{"formula": "tetragonal BeCl4Cu2", "sg": "I-42m", "case": "pressure: 16 GPa", "xc": "DFT-LDA", "V/N [Å³/atom]": 15}
{"formula": "rhombohedral CdHg3S3Se", "sg": "R3m", "xc": "SOGGA", "V/N [Å³/atom]": 26}
{"formula": "trigonal CsF6LiZn", "sg": "P312", "xc": "PET-OMat-S (machine-learned potential)", "V/N [Å³/atom]": 18}
{"formula": "rhombohedral AsBr6Li2Rb", "sg": "R-3", "xc": "SCAN+rVV10", "V/N [Å³/atom]": 31}
{"formula": "tetragonal Ga3Mg2SiY6", "sg": "I4mm", "xc": "MACE-MPA-0 (machine-learned potential)", "V/N [Å³/atom]": 24}
{"formula": "SnGeSe4", "sg": "C2/m", "case": "+1.5% biaxial strain in the (100) plane", "xc": "rVV10", "V/N [Å³/atom]": 25}
{"formula": "cubic CuPt7", "sg": "Fm-3m", "xc": "MACE-MPA-0 (machine-learned potential)", "V/N [Å³/atom]": 15, "experimental value": "volume = 14.77 Å³/atom (diffraction)"}
{"formula": "monoclinic Al3GaN4", "sg": "C2/m", "xc": "DFT (PBEsol)", "V/N [Å³/atom]": 9}
{"formula": "tetragonal LaMgY", "sg": "I4mm", "xc": "r2SCAN+SOC", "V/N [Å³/atom]": 31}
{"formula": "monoclinic Al3InSb4", "sg": "Cm", "xc": "AM05", "V/N [Å³/atom]": 31}
{"formula": "rhombohedral Ti2W3", "sg": "R-3m", "case": "(0001) plane strained biaxially by +2%", "xc": "r2SCAN meta-GGA", "V/N [Å³/atom]": 16}
{"formula": "NiMoO3", "sg": "R-3", "case": "-2% biaxial strain in the (0001) plane", "xc": "r2SCAN meta-GGA", "V/N [Å³/atom]": 10}
{"formula": "rhombohedral AlN7Sc5Y", "sg": "R3m", "case": "-1% strain applied along the [1-100] axis", "xc": "DFT (PBEsol)", "V/N [Å³/atom]": 11}
{"formula": "BaCaAs2", "sg": "P-6m2", "case": "-2% uniaxial strain along [1-100]", "xc": "optB88-vdW", "V/N [Å³/atom]": 31}
{"formula": "tetragonal HfN2OTi", "sg": "I4mm", "xc": "SevenNet-0 (machine-learned potential)", "V/N [Å³/atom]": 16}
{"formula": "monoclinic CsNa2S3SbSe", "sg": "Cm", "xc": "DFT (PBEsol)", "V/N [Å³/atom]": 30}
{"formula": "RhPd5", "sg": "P4/mmm", "xc": "PET-OMat-S (machine-learned potential)", "V/N [Å³/atom]": 15}
{"formula": "rhombohedral LaLiSTe", "sg": "R-3m", "case": "(10-10) plane strained biaxially by -0.75%", "xc": "SevenNet-0 (machine-learned potential)", "V/N [Å³/atom]": 28}
{"formula": "orthorhombic O4PtSr2", "sg": "Cmmm", "xc": "DFT (PBEsol)", "V/N [Å³/atom]": 17}
{"formula": "triclinic AgI5Zn2", "sg": "P1", "xc": "rev-vdW-DF2", "V/N [Å³/atom]": 37}
{"formula": "trigonal LiLuTe2", "sg": "P-3m1", "xc": "rMS-RPBEl", "V/N [Å³/atom]": 28}
{"formula": "V2W3N5", "sg": "P-6m2", "xc": "PET-MAD-S 1.6 (machine-learned potential)", "V/N [Å³/atom]": 10}
{"formula": "monoclinic Ag2CdGeS2Te2", "sg": "C2", "xc": "SOGGA", "V/N [Å³/atom]": 26}
{"formula": "tetragonal O8ScV2Y", "sg": "I-4", "case": "(001) plane strained biaxially by -1.5%", "xc": "PET-MAD-S 1.6 (machine-learned potential)", "V/N [Å³/atom]": 11}
{"formula": "monoclinic chromium(IV) fluoride (CrF4)", "sg": "P2_1/c", "xc": "rVV10", "V/N [Å³/atom]": 12, "experimental value": "CrF4 (C2/c): volume = 12.42 Å³/atom (diffraction)"}
{"formula": "tetragonal CaLa2Zn", "sg": "P4/mmm", "case": "(100) plane strained biaxially by -1.6%", "xc": "DFT (PBEsol)", "V/N [Å³/atom]": 31}
{"formula": "orthorhombic CdSb2Sr2", "sg": "Cmc2_1", "xc": "PET-MAD-S 1.6 (machine-learned potential)", "V/N [Å³/atom]": 34}
{"formula": "triclinic As3Mg2PPbSn", "sg": "P1", "xc": "r2SCAN+rVV10", "V/N [Å³/atom]": 27}
{"formula": "monoclinic silicon(IV) oxide (SiO2)", "sg": "C2", "xc": "Tersoff (force field)", "V/N [Å³/atom]": 16, "experimental value": "SiO2 (P3221): volume = 12.56 Å³/atom (diffraction)"}
{"formula": "tetragonal GaInTi2", "sg": "P4/mmm", "xc": "DFT (PBEsol)", "V/N [Å³/atom]": 17}
{"formula": "AgTlI2", "sg": "I4/mcm", "case": "at 2 GPa", "xc": "r2SCAN meta-GGA", "V/N [Å³/atom]": 32, "experimental value": "AgTlI2 (I4/mcm) at ambient pressure: volume = 33.30 Å³/atom (diffraction)"}
{"formula": "monoclinic S4SnThTl2", "sg": "P2/m", "xc": "PET-MAD-S 1.6 (machine-learned potential)", "V/N [Å³/atom]": 28}